First-principles data

* Sc4AsSb3 [Cmmm], neutral Sb-on-As antisite, 32-atom cell: GGA-PBEsol electronic DOS in a window of about ±0.4 eV centered on the Fermi energy 0.214 states/eV per atom
* La4Ge2As [I-42d]: DFT-LDA electronic DOS in a window of about ±0.4 eV centered on the Fermi energy 0.693 states/eV per atom
* intermetallic CaSc4Zn5(110) surface [P4/mmm, #123], 4.7 Å thick film: HSE electronic DOS in a window of about ±0.2 eV centered on the Fermi energy 0.932 states/eV per atom
* A15 Nb3Te: AM05 average volume per atom 17.8 Å³ per atom
* Ti2Ag [I4/mmm], Au substituting for Ti, 1 in 18: vdW-DF-cx electronic DOS in a window of about ±0.4 eV centered on the Fermi energy 0.859 states/eV per atom
* Pb3Sn2S4Se [I4mm, #107]: vdW-DF-cx (remark: doubtful: the k-points may have missed a band edge, or a crossing of bands) computed highest occupied to lowest unoccupied eigenvalue gap 0.109 eV
* Y3AsS2(10-10) surface [P-3m1, #164], 13.6 Å thick film: r²SCAN surface energy γ 1.22 J m⁻²
* intermetallic TiZnGa(11-20) surface [P-6m2, #187], 4.2 Å thick film: GGA-PBEsol surface energy γ 1.54 J m⁻²
* intermetallic Au8Sn(001) surface [I4/mmm, #139], 8.2 Å thick film: r2SCAN+SOC (remark: doubtful) electronic DOS in a window of about ±0.2 eV centered on the Fermi energy 0.265 states/eV per atom
* Sr2P2O7 [C2/m], (110) surface, 17.0 Å film: HSE12s electron affinity χ 0.93 eV
* ScSbS3 [P21/m, #11], ultrathin sheet, 1-layer: HSE06+D3(BJ) computed direct band gap 1.893 eV
* SnGe9 [Cm], In substituting for Ge (site 4 of 5), 1 in 27: GFN1-xTB (tight binding) electronic DOS in a window of about ±0.4 eV centered on the Fermi energy 0.170 states/eV per atom
* HfZr2CN2(110) surface [I4/mmm, #139], 9.1 Å thick film: r²SCAN electronic DOS in a window of about ±0.2 eV centered on the Fermi energy 0.205 states/eV per atom
* RbLiSnCl6 [P312], (11-20) surface, 9.7 Å film: r2SCAN+D3(BJ) electron affinity χ 5.08 eV
* intermetallic Ru2CoAl3 [Fmmm, #69], Ga on the Al site (Ga_Al) (next to 2 Co and 6 Ru), 1 of 12 replaced: r2SCAN+rVV10+SOC substitution energy 0.68 eV
* KBC4N4 [I41/a, #88], neutral vacancy on the K sublattice (V_K), simulation box of 40 atoms: HSE computed largest gap near E_F 7.235 eV, computed highest occupied to lowest unoccupied eigenvalue gap 0.000 eV, total magnetic moment per cell 1 μB, largest on-site spin moment 0.049 μB
* niobium telluride NbTe5 [Cmcm, #63], Hf on the Nb site (Hf_Nb), 1 of 6 replaced: TM (remark: doubtful: it includes the strain energy of another functional's geometry) substitution energy -1.22 eV
* InSbS [C2/m, #12], ultrathin sheet, 1-layer: DFT-LDA ΔE_f -0.29 eV atom⁻¹
* Sr2CuGaO3S [P4/nmm], (100) surface, 9.6 Å film: HSE12 computed energy band gap 1.48 eV [measured: bulk Sr2CuGaO3S (P4/nmm): band gap = 2.43 eV (powder, diffuse reflectance)]
* lanthanum yttriate (LaYO3) [P-6m2, #187], neutral vacancy on the La sublattice (V_La), simulation box of 30 atoms: MS-PBEl total magnetic moment per cell 3 μB, largest on-site spin moment 0.229 μB
* gadolinium molybdate (Gd2Mo3O12) [P-421m, #113], vanadium on the Mo site (site 1 of 2), 1 of 6 replaced: r²SCAN total magnetic moment per cell 29 μB, largest on-site spin moment 6.749 μB
* PdAu [R-3m]: r²SCAN electronic DOS in a window of about ±0.4 eV centered on the Fermi energy 0.704 states/eV per atom
* intermetallic Mg2AuZn3 [Fmmm, #69], neutral Au on the Mg site (Au_Mg) (next to 2 Au, 2 Mg and 10 Zn), 36 atoms per supercell, pure elements as reference: r²SCAN (remark: doubtful) defect formation enthalpy ΔH_f 0.29 eV
* zirconium rhodium arsenide ZrRhAs [P-62m, #189], (10-10) face, 22.9 Å thick film: HSE (remark: doubtful: the cell's symmetry or starting geometry may have kept it from a lower structure) work function Φ 3.52 eV
* disodium hexafluoroiridate (Na2IrF6) [P-31m, #162], neutral vacancy on the F sublattice (V_F), simulation box of 27 atoms: DFT-LDA total magnetic moment per cell 2 μB, largest on-site spin moment 0.596 μB
* CsRbPtC2 [P3m1], (11-20) surface, 5.5 Å film: HSE surface energy γ 0.18 J m⁻²
* intermetallic Hf3TaNi2(110) surface [Fmm2, #42], 8.8 Å thick film: HSE electronic DOS in a window of about ±0.2 eV centered on the Fermi energy 0.675 states/eV per atom
* LaCo2SiN [Cmcm]: GGA-PBEsol ΔE_f -0.81 eV atom⁻¹
* Ba2SnTeS6 [Pmn21, #31]: HSE (remark: doubtful: the result may have an error that comes from the set-up or the analysis) optical reflectance for 589 nm light 35.33 %, index of refraction at 589 nm 3.800, extinction coefficient κ (λ = 589 nm) 0.683, index of refraction at 193 nm 1.903, extinction coefficient κ (λ = 193 nm) 2.154
* strontium gold nitride Sr2AuN [R-3m, #166], (11-20) face, 3.8 Å thick film: HSE computed energy band gap 1.42 eV
* intermetallic Ca3Pt2Au(100) surface [Cmmm, #65], 7.4 Å thick film: r²SCAN electronic DOS in a window of about ±0.2 eV centered on the Fermi energy 0.319 states/eV per atom
* intermetallic PdNi4, (100)-oriented film, around 7 Å thick, {211} surface in the parent cubic setting: WC work function Φ 4.93 eV